Task: estimate the vdW-DF-cx result for L12 TaCo$_{3}$ (Pm-3m, #221).
Answer: calculated band gap 0.00 eV

Q: What does DFT (r2SCAN) give for Rb₂AgIrCl₆ (#164) (remark: without LO-TO splitting)?
A: The highest Γ-point phonon frequency is 312 cm^-1.

Task: estimate the hybrid DFT (HSE06) result for Sc$_{4}$PSe$_{3}$ (Pm-3m, #221) ((111) in-plane biaxial strain of -2%) (remark: without LO-TO splitting).
Answer: highest Γ-point phonon frequency 307 cm^-1

Q: What does DFT-PBEsol give for TaRh (P4/mmm, #123)?
A: The θ$_{D}$ from the mean sound velocity is 334.8 K.

Q: What does DFT-PBEsol give for K4HClBr2 (P2/m) (+0.75% biaxial strain in the (001) plane)?
A: The calculated lowest direct band-gap energy E$_{dir}$ is 3.935 eV.

Task: estimate the DFT (r2SCAN) result for kesterite-type CZGS (+3% (110) biaxial strain, out-of-plane dimension fixed).
Answer: softest optical mode frequency at q = 0 (negative if unstable) 75.35 cm^-1

Task: estimate the DFT-PBEsol result for K$_{4}$Pb$_{2}$S$_{2}$TeSe (Pm, #6).
Answer: atomic volume 36.9 Å³ per atom

Task: estimate the PBEsol+D3(BJ) result for K$_{3}$La$_{3}$S$_{3}$Te$_{2}$Se (Cm, #8).
Answer: formation energy from the elements -1.77 eV/atom

Q: What does SevenNet-0 (machine-learned potential) give for AgCuCdSiSe$_{4}$ (I-4, #82) (under uniaxial strain of +2.4% in the [110] direction) (remark: without LO-TO splitting)?
A: The highest Γ-point phonon frequency is 359 cm^-1.

Task: estimate the BEEF-vdW result for HfCo$_{2}$Au (P4/mmm, #123).
Answer: C$_{12}$ 114.8 GPa, C$_{13}$ 131.4 GPa, C$_{33}$ 249.3 GPa, C$_{44}$ 120.3 GPa, maximum site-projected spin moment 0.622 μ_B and Hill-averaged Poisson ratio 0.267

Task: estimate the PET-MAD-S 1.6 (machine-learned potential) result for ZrTiSi (P4/nmm, #129).
Answer: atomic volume 17.8 Å³ per atom

Q: What does DFT-PBEsol give for Cs2Pb2Br3Cl3 (Cm)?
A: The hole eff. mass (directional harmonic avg.) is 0.707 m0, the shear modulus (VRH average) is 6.91 GPa, the polycrystalline Young's modulus (Hill) is 18.34 GPa, the highest zone-center phonon frequency of the computed cell is 188.8 cm^-1, the mixing energy relative to CsPbBr$_{3}$ and CsPbCl$_{3}$ in the Cmcm structure is 2.943 meV/atom and the Hill-averaged Poisson ratio is 0.327.

Q: What does r2SCAN+SOC give for LuSc$_{3}$In$_{4}$ (I4/mmm, #139)?
A: The calculated band gap is 0.00 eV.

Q: What does PET-OMAD-S (machine-learned potential) give for K$_{5}$AuCl$_{4}$ (C2/m, #12) (remark: without LO-TO splitting)?
A: The highest Γ-point phonon frequency is 153 cm^-1.

Task: estimate the DFT-PBEsol result for AlGa$_{2}$AsO$_{7}$ (Cm, #8).
Answer: hole eff. mass (directional harmonic avg.) 4.217 m0, shear modulus (VRH average) 55.87 GPa, polycrystalline Young's modulus (Hill) 149.5 GPa, Hill-averaged Poisson ratio 0.338 and speed of sound (longitudinal, polycrystalline) 6.947 km s⁻¹

Task: estimate the hybrid DFT (HSE06) result for LiInF$_{4}$ (Cmmm, #65).
Answer: calculated lowest direct band-gap energy E$_{dir}$ 6.865 eV

Q: What does optB88-vdW give for Hf$_{2}$SnSe$_{4}$Te$_{2}$ (C2/m, #12)?
A: The formation energy from the elements is -0.84 eV/atom.

Task: estimate the DFT-PBEsol result for Zn$_{2}$CdC$_{3}$N$_{6}$ (C2/m, #12).
Answer: shear modulus (VRH average) 30.52 GPa, polycrystalline Young's modulus (Hill) 84.02 GPa, highest zone-center phonon frequency of the computed cell 2034 cm^-1, mixing energy relative to CdCN$_{2}$ and ZnCN$_{2}$ in the R-3m structure 8.819 meV/atom, Hill-averaged Poisson ratio 0.377 and speed of sound (longitudinal, polycrystalline) 5.879 km s⁻¹

Q: What does vdW-DF2 give for Na$_{2}$WO$_{2}$F$_{4}$ (C2/m, #12) (remark: without LO-TO splitting)?
A: The highest Γ-point phonon frequency is 834 cm^-1.

Q: What does MACE-MPA-0 (machine-learned potential) give for Sr2AgAs (R-3m)?
A: The softest optical mode frequency at q = 0 (negative if unstable) is 66.71 cm^-1.

Task: estimate the DFT (r2SCAN) result for Mg4S5O3 (R3).
Answer: hole eff. mass (directional harmonic avg.) 1.579 m0, highest zone-center phonon frequency of the computed cell 656.7 cm^-1 and mixing energy relative to MgO$_{2}$ and MgS$_{2}$ in the Pa-3 structure 28.43 meV/atom

Q: What does rigid-ion Morse (force field) give for anatase-type ZrO$_{2}$ (at a pressure of 12 GPa) (remark: doubtful: it relaxed to a cell whose proportions differ from the given one's by over 8%)?
A: The atomic volume is 13.4 Å³ per atom.
Experimentally, ZrO2 (P21/c) at ambient pressure has a volume of 11.73 Å³/atom (298 K, diffraction).

Task: estimate the DFT (r2SCAN) result for BaYZn$_{3}$Ag (Cc, #9).
Answer: density of electronic states g(E) within roughly 0.4 eV on either side of the Fermi level 0.686 states/eV per atom, highest zone-center phonon frequency of the computed cell 174.8 cm^-1 and mixing energy relative to BaYZn$_{4}$ and BaYAg$_{4}$ in the Immm structure 3.557 meV/atom

Task: estimate the DFT-PBEsol result for Ti$_{6}$PtAg (Pm-3, #200) (remark: doubtful: the average over energy may be far from the value at the Fermi level itself, and can even change the other way).
Answer: density of electronic states g(E) within roughly 0.2 eV on either side of the Fermi level 1.176 states/eV per atom